DFT results

[PBE+U] BaLaNi₃O₇ (space group Cm, monoclinic): net magnetization = 0.0 μB/atom
[GGA-PBEsol] MnCoB₂ (space group Pmn2₁, orthorhombic), -1% uniaxial strain along [100]: net magnetization = 0.5 μB/atom; vs experiment: unstrained Co0.5Mn0.5B (alloy, Pnma): saturation moment per atom = 0.4245 μB (VSM)
[LDA+U] BaSrMn₂O₆ (space group P6̄m2, hexagonal), +2.4% uniaxial strain along [1-100], other dimensions held (remark: not the ground state): net magnetization = 0.6 μB/atom
[PBE+U] HgV₂P₂O₁₀ (space group Fdd2, orthorhombic): net magnetization = 0.1 μB/atom